Computed values

Compound	Space group	System	Functional	Remark	Result	experiment
hexagonal Mg5In	P-62m	-0.75% uniaxial strain along [0001]	SCAN	doubtful	near-Fermi-level density of states (DOS, window half-width ≈ 0.2 eV) 0.420 states/eV per atom	-
LaBi2FeO6	R3	at 10 GPa	DFT (LDA)	-	maximum atom-resolved spin moment 4.047 μB	-
trigonal ordered Ge0.25Si0.75O2	P3	-1.6% uniaxial strain along [0001]	rigid-ion Morse (force field)	-	E_strain 2.576 meV atom⁻¹; longitudinal stress in uniaxial tension (+) or compression (−) -2.917 GPa	-
cubic CaMgGe	F-43m	-3% biaxial strain in the (111) plane, other dimensions held	DFT-r2SCAN	-	calculated lowest direct bandgap 1.365 eV	-
trigonal In2GaNAs2	P3m1	-	DFT-PBE	-	unit-cell parameter a 4.016 Å; unit cell dimension c 10.06 Å; ρ 5.473 g/cc; mean NN distance 2.396 Å; min. Ga–1NN distance 2.365 Å; largest Ga–ligand distance in the first coordination shell 2.493 Å	-
monoclinic RbKH4N2	Pm	-	DFT-r2SCAN	-	conduction-band effective mass 0.44 m_0	-
Pb3HgTaP4	P-43m	at 8 GPa	DFT-PBEsol	-	volume per atom 25 Å^3/atom	-
monoclinic InAl3AsBi3	Cm	-1.2% biaxial strain in the (001) plane	MACE-MPA-0 (machine-learned potential)	-	E_strain 1.572 meV atom⁻¹; direction-averaged in-plane stress σip (positive for tension) -0.666 GPa	-
theta-CuGa2	-	+4.5% biaxial strain in the (001) plane, other dimensions held	DFT-r2SCAN	-	calculated VBM–CBM gap 0.0 eV	-
rhombohedral ZrGeSi4N8	R3m	-	DFT (LDA)	-	volume per atom 9 Å^3/atom	-
rhombohedral InGaS3	R3c	+3% biaxial strain in the (0001) plane, other dimensions held	DFT-r2SCAN	-	mean NN distance 2.430 Å; min. Ga–1NN distance 2.381 Å; largest Ga–ligand distance in the first coordination shell 2.781 Å	-
orthorhombic ordered TiGe0.5Si1.5	Aem2	-	PET-OMAD-S (machine-learned potential)	-	volume per atom 14 Å^3/atom	-
Cd3PBi	Cmme	-	DFT-PBE	-	formation energy from the elements 0.1 eV per atom	-
hexagonal FePd	P6_3/mmc	-	DFT-PBE	-	net magnetic moment μ 1.6 μ_B/atom	Fe0.5Pd0.5 (alloy, Fm-3m): saturation moment per atom = 1.604 μB
hexagonal PF5	P6_3/mmc	on the lattice of AsF5	r²SCAN+D3(BJ)	-	mean NN distance 1.559 Å; mean P-site bond distance (CN = 5) 1.562 Å	-
orthorhombic ordered Hf0.25Zr0.75O2	C222	-	LDA+U	-	conduction-band effective mass 0.61 m_0	-